Within TASK, a neutral Ag vacancy in Ba2Mg3Ag (space group R-3m) (24-atom cell) is found to have a N(E) within ~0.4 eV of E_F of 0.751 states/eV per atom.
Within HSE06, a neutral Ir-on-Pt antisite defect (next to 2 Ir and 10 Pt) in IrPt7 (space group No. 225) (32-atom cell) is found to have a N(E) within ~0.4 eV of E_F of 1.155 states/eV per atom.
Within r2SCAN, a neutral In-on-Zr antisite defect in ZrInSb2 (space group No. 38) (24-atom cell) is found to have a N(E) within ~0.4 eV of E_F of 0.422 states/eV per atom.
Within r2SCAN+SOC, MgSc4Zr (space group No. 123) is found to have a N(E) within ~0.4 eV of E_F of 1.365 states/eV per atom.
An As dopant on a Se site (site 1 of 3) in TaSn3S4Se4 (space group No. 6) (1 in 8) was studied in r2SCAN+D3(BJ)+SOC, where its N(E) within ~0.4 eV of E_F equals 0.155 states/eV per atom.
Within PBEsol, a neutral Mo vacancy (site 3 of 4) in W5Mo7 (space group P2/m) (24-atom cell) is found to have a N(E) within ~0.4 eV of E_F of 0.571 states/eV per atom.
A Ti dopant on a Sc site (next to 1 As, 3 P and 2 S) in Sc6As2P3S (space group No. 2) (1 in 18) was studied in HSEsol, where its N(E) within ~0.4 eV of E_F equals 0.195 states/eV per atom.
Within r2SCAN+SOC, a neutral Pt monovacancy (12-fold site) in Ba2CaPt7B2 (space group No. 12) (36-atom cell) is found to have a N(E) within ~0.4 eV of E_F of 0.263 states/eV per atom.
Within TM, Sn substituting for Ga in LaPd4Ga (space group Cmmm) (12.5% Sn) is found to have a N(E) within ~0.4 eV of E_F of 0.388 states/eV per atom.
Within LDA, MnCrIr6 (space group No. 187) is found to have a N(E) within ~0.4 eV of E_F of 0.939 states/eV per atom, a spin polarization around the Fermi energy of 30.81 % and a largest atomic spin magnetic moment of 2.081 μB.
Ti3Pd5 (space group No. 123) was studied in r2SCAN, where its N(E) within ~0.4 eV of E_F equals 0.698 states/eV per atom.
In the lab, MnN (θ, tetragonally distorted rocksalt, I4/mmm) shows an ordered moment of 3.3 μB (for Mn, 298 K, neutron powder diffraction). Within LDA, θ-MnN (space group I4/mmm) is found to have a N(E) within ~0.4 eV of E_F of 0.607 states/eV per atom and a largest atomic spin magnetic moment of 2.927 μB.
Within HSE06, Pd6Bi5AsSb2 (space group No. 1) (far pair) is found to have a N(E) within ~0.4 eV of E_F of 0.387 states/eV per atom.
A neutral Ba monovacancy in ordered BaAg2Sb0.5As1.5 (space group No. 115) (30-atom cell) was studied in r2SCAN+D3(BJ)-ATM (remark: doubtful: the average over energy may be far from the value at the Fermi level itself, and can even change the other way), where its N(E) within ~0.4 eV of E_F equals 0.387 states/eV per atom.
Within r2SCAN, a Se dopant on a Te site in SnSTe (space group No. 109) (1 in 8) is found to have a N(E) within ~0.4 eV of E_F of 0.275 states/eV per atom.
UNi2Sn (space group No. 225) was studied in PBEsol, where its N(E) within ~0.4 eV of E_F equals 1.664 states/eV per atom.
Measurements on NpPd3 (Pm-3m) find an ordered moment of 2 μB (for Np, neutron diffraction). NpPd3 (space group No. 194) was studied in optPBE-vdW, where its N(E) within ~0.4 eV of E_F equals 1.549 states/eV per atom, its spin polarization around the Fermi energy equals 90.86 % and its largest atomic spin magnetic moment equals 3.291 μB.
Within r2SCAN+SOC, an As dopant on a N site (next to 1 Hf, 4 Nb and 1 Ti) in HfTi2NbN4 (space group No. 99) (1 in 16) is found to have a N(E) within ~0.4 eV of E_F of 0.341 states/eV per atom.
MnFeGa (space group No. 107) was studied in r2SCAN, where its N(E) within ~0.4 eV of E_F equals 1.016 states/eV per atom, its spin polarization around the Fermi energy equals -23.44 % and its largest atomic spin magnetic moment equals 2.783 μB.
Within HSE06, ZrWN (space group No. 129) is found to have a N(E) within ~0.4 eV of E_F of 0.665 states/eV per atom.
Within r2SCAN+SOC, TaMo7 (space group No. 166) is found to have a N(E) within ~0.4 eV of E_F of 0.488 states/eV per atom.
Within HSE06, a Sc dopant on a Zr site (site 2 of 2) in Zr4Ti2NbN7 (space group No. 166) (25% Sc) is found to have a N(E) within ~0.4 eV of E_F of 0.282 states/eV per atom.
Ba3Sn2BiO9 (space group P-3m1) was studied in HLE17, where its N(E) within ~0.4 eV of E_F equals 0.094 states/eV per atom.
A Bi dopant on a Ge site (site 4 of 4) in ordered Sn0.5Ge0.5 (space group No. 8) (1 in 16) was studied in PBEsol, where its N(E) within ~0.4 eV of E_F equals 0.235 states/eV per atom.